* InS [Pnnm], (010) surface, 21.4 Å film: DFT (r2SCAN) work function 4.58 eV
* Fe₂Li₂CS [#99], neutral point defect Oᵢ, 24-atom simulation cell, with respect to the elemental phases: DFT-PBE (remark: doubtful: it includes the strain energy of another functional's geometry) defect formation energy 0.15 eV
* CuCdMg₂Ca₂S₆ [#157]: DFT-PBE (remark: doubtful) density of states within about 0.4 eV of the Fermi level 0.332 states/eV per atom
* AlCoRhTi [#99], (110)-oriented surface, film thickness 8.5 Å: DFT (r2SCAN) (remark: doubtful: it includes the strain energy of another functional's geometry) surface energy 1.75 J/m²
* wurtzite GaSb, (112̄0)-oriented surface, film thickness 10.8 Å: PBEsol+D3 (remark: doubtful: it includes the strain energy of another functional's geometry) surface energy 0.66 J/m²
* TaTlS₃ [#62], (010)-oriented surface, film thickness 3.5 Å: HSE06@PBE theoretical band gap 2.36 eV [expt.: bulk TaTlS3 (Pnma): optical gap 0.78 eV (at an unstated temperature)]
* rock-salt YS, (001)-oriented surface, film thickness 21.8 Å: DFT-PBEsol work function 2.47 eV
* Ta₃Ti₃C₄Si₂ [#156], vanadium at the Ta position (site 3 of 3), 1 of 12 replaced: DFT-PBE density of states within about 0.4 eV of the Fermi level 0.372 states/eV per atom
* Zr [Fm-3m]: MS2 density of states within about 0.2 eV of the Fermi level 1.477 states/eV per atom, mean Fermi velocity 4.756 10⁵ m/s
* BeTe [F-43m], (110) surface, 6.0 Å film: DFT (LDA) (remark: doubtful: it includes the strain energy of another functional's geometry) surface energy 0.75 J/m²
* GaAs [#119], point defect Ge_As, doped with 25% germanium and biaxially strained by +1% in the (001) plane: revPBE theoretical gap between filled and empty levels 0.000 eV
* beta-RuP₄ [#2], (001)-oriented surface, film thickness 4.7 Å: DFT (r2SCAN) theoretical band gap 0.00 eV [expt.: bulk RuP4 (h, triclinic, P-1): band gap 0.64 eV (powder, 400 to 550 K, thermal gap, twice the resistivity activation energy, resistivity vs temperature)]